Calculated properties

Compound; Space group; Case; Method; Remark; Result; experiment
Ga2RuNp; P2_1/m; (001) slab; DFT-r2SCAN; -; work function 3.20 eV; -
GaTe; I4/mmm; -; DFT-PBEsol; -; volume 24.4 Å³ per atom; GaTe (C2/m): volume 29.94 Å³/atom (diffraction)
SnSiO3; P2/c; Cl on the O site (Cl_O); the study of a defect in HSE06 (with r2SCAN's lattice and size correction); -; "defect's donor level by HSE06, below the conduction-band bottom 0.75 eV; defect's acceptor level by HSE06, above the valence-band top 2.74 eV; defect's deepest level by HSE06, from the nearer band edge 0.75 eV"; -
ReMoV2; Fm-3m; (221) slab; DFT-r2SCAN; -; work function 4.11 eV; -
Sc3Se4; Cmmm; -; r2SCAN+rVV10; -; net magnetic moment 0.00 μB per atom; -
Ni3CoGe4; Pm; (011) slab, treated as non-magnetic; DFT-PBEsol; -; surface energy 1.60 J/m²; -
AgZn2AlS4; I-42m; face: (1 1 0); a search for surface states (r2SCAN); -; "theoretical part of the gap that surface states fill 0.06 eV; theoretical reach of filled surface states into the gap 0.06 eV; theoretical reach of empty surface states into the gap 0.00 eV"; -
Hf2YB6; P6/mmm; (0001) slab; the study of adsorption in HSE06 (starting from r2SCAN's structures); -; adsorption energy of H by HSE06 -1.22 eV; -
VSr2N3; C2/c; -; r2SCANh; -; volume 16.0 Å³ per atom; -
SnZnCu2Se4; I-42m; (110) slab; r2SCAN+rVV10; -; surface energy 0.59 J/m²; -
HgH10C6O2; P2_1/c; -; r2SCAN+rVV10; -; "shear modulus 6 GPa; Young's modulus 15 GPa"; -
PdNiCuO4; Imma; -; r2SCAN+U; the magnetic order is undecided; net magnetic moment 0.00 μB per atom; -